Calculated properties

When the (110) facet of VAl intermetallic in P4/mmm, #123 (slab thickness = 11.3 Å) is calculated with PBEsol (remark: doubtful: it includes the strain energy of another functional's geometry), the surface energy is 2.01 J/m2.
We ran LDA on a Si-on-In substitution (Si_{In}) in indium(II) sulfide in P6₃/mmc, #194 (substitution level 1/16) (remark: doubtful) and found that its total magnetic moment per cell is 0.000 μ_B and its largest single-site spin moment (m_max) is 0.000 μ_B.
We ran HSE06 on the (11-20) MgSrSeTe surface in R3m, #160 (slab thickness = 8.7 Å) and found that its valence band maximum below the vacuum level is 5.10 eV.
We ran PBEsol on the (100) surface of ThRu2Ge2 in I4/mmm (4.2 Å film) and found that its surface energy is 1.83 J/m2.
We ran PBE on a neutral Cl interstitial in vacancy-ordered double perovskite Rb2TeCl6 in Fm-3m (36-atom cell, from the pure elements) and found that its energy of formation is 1.19 eV.
We ran PBE on the (11-20) L11 silver antimony ditelluride surface (slab thickness = 6.5 Å) and found that its electronic density of states near the Fermi level (within about 0.2 eV) is 0.450 states/eV per atom.
When the (11-20) facet of CoCu₂ intermetallic in P-3m1, #164 (slab thickness = 5.0 Å) is calculated with PBEsol, the average nearest-neighbor distance ⟨dNN⟩ is 2.378 Å, the film thickness t from the outermost nuclear positions is 3.665 Å and the closest atom–atom distance is 2.299 Å.
We ran r2SCAN on the (010) Ti₃SeS₂ surface in Cm, #8 (slab thickness = 8.2 Å) and found that its electronic density of states near the Fermi level (within about 0.2 eV) is 0.633 states/eV per atom.
We ran PBE+D3(BJ) on TaWS₄ (tantalum tungsten sulfide) in P-6m2, #187 and found that its electronic density of states near the Fermi level (within about 0.4 eV) is 0.330 states/eV per atom.
We ran LDA on Ru3Ti2Al in P-3m1 (remark: doubtful: it includes the strain energy of another functional's geometry) and found that its ΔH_mix relative to RuAl (Pm-3m) and RuTi (Pm-3m) is -60.90 meV per atom.
We ran PBEsol on Ge substituting for Ga in a sheet of GaS (1 in 18) and found that its unit-cell parameter a is 3.581 Å, its out-of-plane distance between the outermost atoms is 4.657 Å, its average distance from the impurity site to the 4 nearest atoms is 2.436 Å and its ΔA_atom/A_atom is 0.752 %.
We ran PBE+D3(BJ) on a sheet of HfZrSe6 in Pm (1 layer) (remark: doubtful) and found that its conduction band minimum below the vacuum level is 5.01 eV.
We ran RPBE on a sheet of SbTaSe4 and found that its vacuum work function is 5.23 eV.
We ran LDA on the (100) surface of IrNiSi2 in Pmn21 (5.2 Å film) and found that its electronic density of states near the Fermi level (within about 0.2 eV) is 0.438 states/eV per atom.
We ran HSE06 on a Cs-on-Rb substitution (Cs_{Rb}) in Rb₂ZnNiCl₆ (rubidium zinc nickel chloride) in P-3, #147 (substitution level 1/6) and found that its calculated max. energy gap near EF is 3.715 eV, its calculated electronic gap between occupied and empty levels is 3.715 eV, its total magnetic moment per cell is 6 μ_B and its largest single-site spin moment (m_max) is 1.608 μ_B.
When the (010) facet of TiMoSi₂ (titanium molybdenum silicide) in P2₁/m, #11 (slab thickness = 4.0 Å) is calculated with LDA, the electronic density of states near the Fermi level (within about 0.2 eV) is 0.747 states/eV per atom.
We ran PBE0@PBE on a nanosheet of ordered SnS₀.₅Se₀.₅ in P2₁/m, #11 (2 monolayers) and found that its calculated band gap is 1.67 eV.
We ran PBE on Sr2ZrTiO6 in P4/mmm and found that its E_f is -3.19 eV per atom.
We ran PBE on the (10-10) facet of Ta₂TiC₃ (tantalum titanium carbide) in P-3m1, #164 (slab thickness = 10.8 Å) (remark: doubtful: it includes the strain energy of another functional's geometry) and found that its surface energy is 3.74 J/m2.
We ran MACE-MPA-0 (machine-learned potential) on a neutral Pb-site vacancy (V_{Pb}) in PbCdBr₄ (lead cadmium bromide) in P2/m, #10 (24-atom cell, μi = μi(pure element)) (remark: doubtful: it includes the strain energy of another functional's geometry) and found that its energy of formation is 3.14 eV.
We ran PBE+D3(BJ) on ordered Hf₀.₅Zr₀.₅Se₂ in P2/m, #10 and found that its Voigt–Reuss–Hill shear modulus is 27.12 GPa, its Hill-averaged Young's modulus is 65.40 GPa, its ΔH_mix relative to HfSe₂ (P-3m1) and ZrSe₂ (P-3m1) is 0.796 meV per atom and its Hill-averaged Poisson ratio is 0.205.
We ran PET-OMat-S (machine-learned potential) on a neutral Nb-on-Ga antisite in Hf3Nb2Ga3 in P63/mcm (32-atom cell, from the pure elements) and found that its energy of formation is 1.98 eV.
We ran PBE on the (11-20) facet of GaAlO₃ (gallium aluminum oxide) in R3c, #161 (slab thickness = 7.3 Å) (remark: doubtful: it includes the strain energy of another functional's geometry) and found that its surface energy is 1.56 J/m2.
When the (100) facet of Nb₃V intermetallic in Pmma, #51 (slab thickness = 8.0 Å) is calculated with PBE, the vacuum work function is 3.73 eV.
We ran PBE0@PBE on a nanosheet of BiSbSTe₂ in C2/m, #12 (2 monolayers) and found that its valence band maximum below the vacuum level is 5.29 eV.
We ran PBEsol on the (001) surface of MnP-type IrSi in Pnma (9.4 Å film) and found that its vacuum work function is 4.81 eV. Measurements on IrSi (Pnma) find a work function of 5.08 eV (photoemission in UHV).
When the (100) surface of Pb4SnSeTe4 in Imm2 (9.1 Å film) is calculated with PBE, the average nearest-neighbor distance ⟨dNN⟩ is 3.005 Å, the film thickness t from the outermost nuclear positions is 7.204 Å and the closest atom–atom distance is 2.786 Å.
When the (111) antifluorite dirubidium sulfide surface in Fm-3m, #225 (slab thickness = 9.0 Å) is calculated with r2SCAN, the conduction band minimum below the vacuum level is 0.80 eV.
When the neutral Li interstitial (Liᵢ) in Bi₂RuFeO₆ (bismuth ruthenium iron oxide) in R3, #146 (30-atom cell, μi = μi(pure element)) is calculated with r2SCAN (remark: not the ground state; doubtful: it includes the strain energy of another functional's geometry), the energy of formation is -0.82 eV.
We ran r2SCAN on a (100) film of LaScTe (about 9 Å thick (on the ordered crystal's own axes)) and found that its vacuum work function is 3.11 eV.
When the (11-20) BAlNP surface in R3m, #160 (slab thickness = 9.5 Å) is calculated with SCAN (remark: doubtful: it includes the strain energy of another functional's geometry), the surface energy is 1.63 J/m2.
When InPbAl₄ intermetallic in P2/m, #10 is calculated with MACE-MPA-0 (machine-learned potential), the ΔH_mix relative to InAl₂ (P-3m1) and PbAl₂ (P-3m1) is 7.080 meV per atom.